ordered Hf0.5Ti0.5Si (010) in P21/m, 7.4 Å thick film / SevenNet-0 (machine-learned potential) / surface energy σ: 1.9 J/m^2
Sc3In2N5 in C2/m, (100) surface, 18.4 Å film / SevenNet-l3i5 (machine-learned potential) / surface energy σ: 1.5 J/m^2
FeSe2 in Pa-3, (001) surface, 8.6 Å film / GGA-PBEsol (remark: doubtful) / surface energy σ: 1.1 J/m^2
Ti3W3Al2C4 in P-3m1, Ta substituting for Ti (3-fold site), 1 in 12 / r2SCAN meta-GGA (remark: doubtful: it includes the strain energy of another functional's geometry) / substitutional energy: 1.0 eV
ThBiSe in P4/nmm, Lu_Th center, site fraction 1/8 / GGA-PBEsol (remark: doubtful) / substitutional energy: 0.1 eV
Ga4SbAs3 in P3m1, neutral Sb vacancy, 32-atom cell, from the pure elements / DFT-LDA (remark: doubtful: it includes the strain energy of another functional's geometry) / E_f: 2.5 eV
GeSi11 in P3m1, Mg_Si center (site 9 of 11), site fraction 1/44 / GGA-PBE (remark: doubtful) / substitutional energy: 1.8 eV
zinc-blende CdTe (110) in F-43m, 9.1 Å thick film / DFT-LDA / calculated direct band gap: 1.392 eV; vs experiment: bulk CdTe (F-43m): band gap 1.5 eV (bulk)
beta-NaS / GGA-PBEsol (remark: doubtful: it includes the strain energy of another functional's geometry) / ΔH_f: -0.9 eV atom⁻¹; vs experiment: formation enthalpy -398 kJ/mol for Na2S2 (powder, 298.15 K, experimental value quoted from the National Bureau of Standards tables)
rock-salt HfN in Fm-3m, neutral N_i center, 32-atom cell, Hf-rich growth conditions / PET-OMAD-S (machine-learned potential) / E_f: 7.1 eV
WMoSe2Te2 in P3m1, neutral Se-on-W antisite (next to 6 Se), 48-atom cell / r²SCAN+rVV10 / mean outward relaxation of the nearest neighbours around the defect: 0.109 Å / largest atomic shift in the host crystal: 0.167 Å
ZrRuN2 (11-20) in R-3m, 10.0 Å thick film / GGA-PBEsol / work function φ: 4.2 eV